DFT-LDA run on DyY in P-6m2 finished: net magnetic moment μ = 2.32 μ_B/atom
PET-OMat-S (machine-learned potential) run on orthorhombic intermetallic AuCu3Sn4 in Pmma, no. 51 finished: formation energy from the elements = -0.06 eV per atom
r²SCAN run on trigonal NbCrC (niobium chromium carbide) in P3m1, no. 156 finished: average volume per atom = 11.9 A^3/atom
PET-OMat-S (machine-learned potential) run on NaCl-type HoN finished: isotropic aggregate VP = 5.672 km/s, vt (polycrystal) = 3.516 km/s, Debye temperature ΘD from the average sound velocity = 473.4 K
SCAN run on orthorhombic BaPbHf2O6 (barium lead hafnium oxide) in Pmm2, no. 25, +2.4% [001] uniaxial strain, lateral dimensions fixed (remark: doubtful) finished: hole effective mass (harmonic mean over directions) = 1.808 m_e
GGA-PBE run on monoclinic ordered YGa0.5Al0.5O3 in Cm, no. 8 (remark: doubtful: it includes the strain energy of another functional's geometry) finished: formation energy from the elements = -2.86 eV per atom
MACE-MPA-0+D3(BJ) (machine-learned potential) run on rhombohedral ordered InP0.4As0.4Sb0.2 in R3m, no. 160 finished: bulk modulus B = 58 GPa
MACE-MPA-0+D3(BJ) (machine-learned potential) run on trigonal BiSbTe3 in P3m1, no. 156, under uniaxial strain of +3% in the [11-20] direction finished: average volume per atom = 32.9 A^3/atom
GGA-PBEsol run on tetragonal ordered Zr0.5Ti0.5Cu in P4mm, no. 99, under biaxial strain of -0.5% in the (001) plane finished: DOS within ~0.4 eV of EF = 1.128 states/eV per atom, spin polarisation of the electronic states near the Fermi level = -0.10 %, maximum local spin moment = 0.644 μ_B, energy relative to the unstrained structure = -0.007 meV atom⁻¹, avg. in-plane stress (+ = tension) = -0.084 GPa
GGA-PBE run on tetragonal Ti2ZrSnO8 (titanium zirconium tin oxide) in I-4, no. 82, under uniaxial strain of -1.2% in the [001] direction finished: calculated electronic band gap = 2.33 eV
GGA-PBEsol run on orthorhombic PtNiGe2 (platinum nickel germanide) in Pmn21, no. 31, under uniaxial strain of +2% in the [001] direction (remark: doubtful: it includes the strain energy of another functional's geometry) finished: energy relative to the unstrained structure = 6.253 meV atom⁻¹
GGA-PBEsol run on cubic Tl2WCl6 (thallium tungsten chloride) in Fm-3m, no. 225 finished: bulk modulus B = 23 GPa
PBE+D3(BJ) run on MoSSe in P63mc finished: average volume per atom = 18.4 A^3/atom
GGA-PBE run on monoclinic ordered Hf0.25Zr0.25Ti0.5N in Cm, no. 8 (remark: doubtful: it includes the strain energy of another functional's geometry) finished: formation energy from the elements = -1.90 eV per atom
SevenNet-0 (machine-learned potential) run on monoclinic ordered In0.75Ga0.25Te0.5Se0.5 in C2, no. 5 finished: average volume per atom = 30.6 A^3/atom
rigid-ion Morse (force field) run on cubic ordered Ba0.5Sr0.5TiO3 in Fm-3m, no. 225, under biaxial strain of +1.5% in the (001) plane finished: average volume per atom = 12.6 A^3/atom
GGA-PBE run on WHfSe4 in P3m1 (remark: doubtful: it includes the strain energy of another functional's geometry) finished: formation energy from the elements = -0.78 eV per atom
PBE0@PBE run on monoclinic Cd2Sn2GeO8 in C2/m, no. 12 finished: calculated Eg (direct) = 2.948 eV
GGA-PBEsol run on α-GaN, under uniaxial strain of -2% in the [0001] direction finished: energy relative to the unstrained structure = 5.000 meV atom⁻¹, tension-positive uniaxial stress = -6.991 GPa
mBJ run on orthorhombic PbZrO3 (lead zirconium oxide) in Amm2, no. 38, applied [001]–[010] shear of +3.38% finished: calculated electronic band gap = 3.66 eV
rVV10 run on hexagonal MoSeTe in P-6m2, no. 187, -4.5% biaxial strain parallel to (0001), zero out-of-plane strain (remark: without LO-TO splitting) finished: highest phonon wavenumber at q = 0 (without LO–TO splitting) = 333 cm⁻¹
GGA-PBE run on KSrVO4 in Pnma, +1.5% biaxial strain in the (100) plane finished: calculated Eg (direct) = 3.760 eV
GGA-PBEsol run on millerite (NiS), under biaxial strain of -1% in the (0001) plane finished: average volume per atom = 13.0 A^3/atom; vs observed: unstrained NiS (R3m): volume 14.02 Å³/atom (diffraction)
GGA-PBE run on SbAlP2 in R3m finished: average volume per atom = 26.8 A^3/atom